Computed values

* SnHfO₄ (Cmmm, no. 65): HSEsol theoretical smallest direct gap 3.742 eV
* GeSi₅ (P3m1, no. 156), -1% equibiaxial strain in (0001): DFT (PBE) theoretical smallest direct gap 0.868 eV
* SnY₂SiO₇ (Cm, no. 8), in the Y₂GeSiO₇ lattice: HSEsol theoretical smallest direct gap 5.444 eV
* tungsten dioxide (P6₃/mmc, no. 194): HSE06@PBE theoretical smallest direct gap 2.287 eV
* Ga₂PAs (Cm, no. 8): HSE06@PBE theoretical smallest direct gap 1.900 eV [lab value: GaP0.5As0.5 (alloy, F-43m): smallest direct gap 2.04 eV (polycrystal, 1e+17 carriers per cm³, 300 K, electroreflectance)]
* Ge₂SbBiTe₅ (P3m1, no. 156): HSEsol theoretical smallest direct gap 0.678 eV
* ScLaSi₂O₇ (C2, no. 5): GW (G0W0@PBE) theoretical smallest direct gap 7.798 eV
* iron(III) bromide (R3̄, no. 148), -1.2% equibiaxial strain in (0001): HSE03 theoretical smallest direct gap 2.058 eV, largest spin moment on one atom 4.027 μB [lab value: unstrained FeBr3 (R-3): ordered moment 4.9 μB (single crystal, for Fe, 4.8 K, single-crystal neutron diffraction)]
* InSc₆YN₈ (Cmmm, no. 65): DFT (r2SCAN) theoretical smallest direct gap 0.838 eV
* calcite (calcium carbonate), +1.6% equibiaxial strain in (0001): r2SCAN+D4 theoretical smallest direct gap 5.861 eV
* ScInN₂ (P3m1, no. 156), uniaxial strain ε = -2% along [11̄00]: GW (G0W0@LDA) theoretical smallest direct gap 2.252 eV
* SnMg₂SiN₄ (I4̄, no. 82), +1.5% equibiaxial strain in (100): HSE06@PBE theoretical smallest direct gap 3.337 eV